First-principles data

Task: estimate the DFT (LDA) result for Mg<sub>2</sub>Sb (Fm-3m, no. 225).
Answer: density of states within about 0.2 eV of the Fermi level 0.651 states/eV per atom, mean Fermi velocity 7.817 10⁵ m/s, Drude plasma energy (mean over directions) 6.519 eV and resistivity times mean free path, ρλ (mean over directions) 9.227 10⁻¹⁶ Ω m²

Task: estimate the DFT-PBEsol result for luzonite-type Ga<sub>0.75</sub>Al<sub>0.25</sub>As.
Answer: lowest optical phonon at the zone centre (negative if imaginary) 69.08 cm⁻¹, mean lattice thermal conductivity at 300 K 29.36 W/(m K) and mean lattice thermal conductivity at 300 K with a single isotope of each element 29.83 W/(m K)

Q: What does PET-OMAD-S (machine-learned potential) give for L12 YPt3 (Pm-3m)?
A: The volume is 17 Å³ per atom.
Experiment gives YPt3 (Pm-3m) a volume of 16.84 Å³/atom (diffraction).

Q: What does DFT-PBEsol give for LiS<sub>2</sub>Sc (R-3m, no. 166) (+0.75% uniaxial strain parallel to [1-100])?
A: The shear modulus (Hill average) is 39.58 GPa, the Young's modulus (Hill average) is 96.92 GPa, the energy relative to the unstrained cell is 0.358 meV/atom, the uniaxial stress, positive in tension is 0.945 GPa and the Poisson's ratio (Hill average) is 0.224.

Q: What does DFT-PBE give for PbFCl-type FIPb?
A: The volume is 30 Å³ per atom.
Measurements on FIPb (P4/nmm) find a volume of 26.33 Å³/atom (293 K, diffraction).

Task: estimate the PET-OMAD-S (machine-learned potential) result for zircon-type lutetium orthovanadate (I4<sub>1</sub>/amd, no. 141).
Answer: elastic constant C44 29.58 GPa, Poisson's ratio (Hill average) 0.309, longitudinal speed of sound in a polycrystal 5.319 km/s, transverse speed of sound in a polycrystal 2.794 km/s and elastic Debye temperature 396.8 K

Q: What does DFT (LDA) give for β′-CuZn?
A: The calculated band gap is 0.0 eV.
Measurements on it find a band gap of 0 eV (metallic, no gap).

Task: estimate the DFT (r2SCAN) result for RbS<sub>2</sub>Sc (R-3m, no. 166).
Answer: volume 24 Å³ per atom
Experiment gives RbS2Sc (R-3m) a volume of 23.98 Å³/atom (293 K, diffraction).

Task: estimate the SCAN result for ordered Mo<sub>0.5</sub>W<sub>0.5</sub>C (R-3m, no. 166).
Answer: calculated band gap 0.0 eV
As measured, Mo0.5W0.5C (hexagonal, P-6m2) has a band gap of 0 eV (a metal, no gap).

Task: estimate the DFT-PBEsol result for zinc blende cadmium selenide (at 2 GPa).
Answer: volume 27 Å³ per atom
Measurements on CdSe (P63mc) at ambient pressure find a volume of 28.05 Å³/atom (diffraction).

Task: estimate the PET-OMAD-S (machine-learned potential) result for AsNaSn (P6<sub>3</sub>mc, no. 186).
Answer: bulk modulus 28 GPa

Q: What does DFT-PBEsol give for GeLi<sub>2</sub>N<sub>2</sub> (I4/mmm, no. 139)?
A: The static permittivity is 6.

Q: What does DFT-PBE give for HfSiC2 (R3m) (remark: doubtful)?
A: The mean electron mass is 0.66 electron masses.

Task: estimate the DFT-PBE result for zinc-blende CdS (F-43m).
Answer: calculated smallest direct gap 1.002 eV
When CdS (F-43m) is measured, the band gap is 2.4 eV (sphalerite).

Q: What does GW (G₀W₀@PBE) give for AlN<sub>3</sub>Y<sub>2</sub> (P-3m1, no. 164)?
A: The calculated band gap is 1.0 eV.

Q: What does DFT-PBEsol give for Al<sub>2</sub>Hf (P6/mmm, no. 191)?
A: The lowest optical phonon at the zone centre (negative if imaginary) is 144.1 cm⁻¹.